Computed values

Task: estimate the SevenNet-0 (machine-learned potential) result for MoZrTiN3 (I4mm) (remark: without LO-TO splitting).
Answer: top zone-centre optical mode 532 1/cm

Q: What does EAM (force field) give for TaTiCo6 (P-6m2) (remark: without LO-TO splitting)?
A: The top zone-centre optical mode is 330 1/cm.

Task: estimate the r2SCAN meta-GGA result for hcp lutetium (+2% biaxial strain in the (0001) plane) (remark: without LO-TO splitting).
Answer: top zone-centre optical mode 129 1/cm

Q: What does DFT-LDA give for LiPdAl2 (Fm-3m) (remark: without LO-TO splitting)?
A: The top zone-centre optical mode is 437 1/cm.

Task: estimate the DFT (PBEsol) result for ScCdGe (P63mc) (remark: without LO-TO splitting).
Answer: top zone-centre optical mode 229 1/cm

Q: What does PET-OMat-S (machine-learned potential) give for Mo3NbN4 (P4/mmm) (remark: without LO-TO splitting)?
A: The top zone-centre optical mode is 536 1/cm.

Task: estimate the PET-OMAD-S (machine-learned potential) result for akimotoite (MgSiO3) (R-3) (at 12 GPa) (remark: without LO-TO splitting).
Answer: top zone-centre optical mode 830 1/cm
When MgSiO3 (R-3) at ambient pressure is measured, the highest zone-centre phonon is 802 cm⁻¹ (powder, 293 K, Raman spectroscopy).

Q: What does DFT (PBEsol) give for zinc-blende indium phosphide (-0.75% biaxial strain in the (001) plane) (remark: without LO-TO splitting)?
A: The top zone-centre optical mode is 300 1/cm.
Experiment gives unstrained InP (zinc blende (B3), F-43m) a highest zone-centre phonon of 306.9 cm⁻¹ (confocal micro-Raman).